Task: estimate the r2SCAN+D4 result for the (100) surface plane of indium aluminum antimonide InAl2Sb3 [I-4m2, #119] (thickness t = 11.1 Å).
Answer: computed smallest direct gap 1.191 eV

Task: estimate the MS2 result for GaAl2As2P (010) [Cm, #8] (thickness t = 6.0 Å).
Answer: computed smallest direct gap 0.820 eV

Q: What does DFT-LDA give for a 2D form of boron nitride [Fmm2, #42] (1 layer thick)?
A: The computed smallest direct gap is 4.550 eV.
As measured, BN (hexagonal layered, P63/mmc) has a smallest direct gap of 6.36 eV (film, 300 K, photocurrent excitation spectroscopy).

Q: What does HSE06 hybrid DFT give for the (11-20) surface of Sn3SiGeC3 [R3m] (3.6 Å film)?
A: The computed smallest direct gap is 0.516 eV.

Q: What does GGA-PBEsol give for Sn2SiGe3 (010) [Cm, #8] (H-terminated 4.2 Å slab)?
A: The computed smallest direct gap is 1.916 eV.

Q: What does r2SCAN meta-GGA give for Ag2AlGaAs2I2 (100) [C2, #5] (thickness t = 6.1 Å)?
A: The computed smallest direct gap is 1.746 eV.

Task: estimate the GGA-PBEsol result for the (110) surface plane of sellaite (magnesium fluoride) (thickness t = 6.5 Å).
Answer: computed smallest direct gap 6.061 eV
Measurements on bulk MgF2 (P42/mnm) find a band gap of 12.0 eV.

Q: What does GGA-PBEsol give for 3R-MoS2 [R3m]?
A: The computed smallest direct gap is 1.683 eV.

Q: What does WC give for the (010) surface of SnGe5 [Imm2] (6.2 Å film, hydrogen-capped)?
A: The computed smallest direct gap is 1.133 eV.

Task: estimate the PBE+D3(BJ) result for the (11-20) surface plane of magnesium zinc telluride MgZn2Te3 [P3m1, #156] (thickness t = 8.7 Å).
Answer: computed smallest direct gap 2.066 eV

Task: estimate the GGA-PBEsol result for lithium nitride hydride [I41/a, #88].
Answer: computed smallest direct gap 2.321 eV

Task: estimate the GGA-PBEsol result for the strontium phosphide Sr3P4 [Fdd2, #43].
Answer: computed smallest direct gap 1.000 eV

Q: What does HSE06@PBE give for a 2D form of 4H-cadmium iodide (2L)?
A: The computed smallest direct gap is 3.361 eV.
As measured, CdI2 (P63mc) has a smallest direct gap of 3.8 eV (at an unstated temperature, by optical reflectivity, on a single crystal).

Task: estimate the HSE06+D3(BJ) result for 2H-zinc selenide (10-10) (thickness t = 10.3 Å).
Answer: computed smallest direct gap 2.846 eV
When bulk ZnSe (wurtzite, P63mc) is measured, the band gap is 2.8 eV (300 K, direct).

Task: estimate the GGA-PBEsol result for the (010) surface plane of gallium aluminum nitride Ga2AlN3 [Immm, #71] (thickness t = 6.2 Å).
Answer: computed smallest direct gap 0.887 eV
In the lab, Ga2AlN3 (alloy, P63mc) shows a band gap of 4.09 eV (film, photoluminescence peak).

Q: What does PBEsol+D3(BJ) give for the (110) surface of zinc-blende GaN [F-43m] (8.0 Å film)?
A: The computed smallest direct gap is 1.546 eV.
Experiment gives bulk GaN (β, F-43m) a band gap of 3.23 eV (300 K, direct).

Task: estimate the HSE06@PBE result for the (100) surface of BaCdSbF [P4/nmm] (4.6 Å film).
Answer: computed smallest direct gap 1.173 eV

Q: What does HSE06@PBE give for the (010) surface of MgZn2O3 [Imm2] (4.8 Å film)?
A: The computed smallest direct gap is 3.960 eV.
In the lab, MgZn2O3 (alloy, P63mc) shows a band gap of 3.99 eV (film, optical transmission).

Task: estimate the PBE0@PBE result for the (111) surface of Na2Te [Fm-3m] (16.4 Å film).
Answer: computed smallest direct gap 3.707 eV

Task: estimate the HSE06@PBE result for the (0001) surface plane of quartz (silica) [P3121, #152] (thickness t = 9.2 Å).
Answer: computed smallest direct gap 5.541 eV
In experiments on bulk SiO2 (P42/mnm), the optical gap is 8.75 eV (single crystal, 290 K, optical absorption threshold).

Task: estimate the HSE06@PBE result for ordered Ga0.8Al0.2P [Imm2, #44].
Answer: computed smallest direct gap 2.426 eV

Q: What does B3LYP give for wolframite-type scandium tantalate (010) [P2/c, #13] (thickness t = 5.7 Å)?
A: The computed smallest direct gap is 6.001 eV.

Task: estimate the HSE06 hybrid DFT result for a 2D form of 2H-WSSe [P63mc, #186] (2L).
Answer: computed smallest direct gap 1.565 eV
Measurements on WSSe (alloy, P63/mmc) find an optical gap of 1.77 eV (1 layer, micro-photoluminescence peak).

Task: estimate the HSE06+D3(BJ) result for Cd2SSe [P3m1].
Answer: computed smallest direct gap 1.670 eV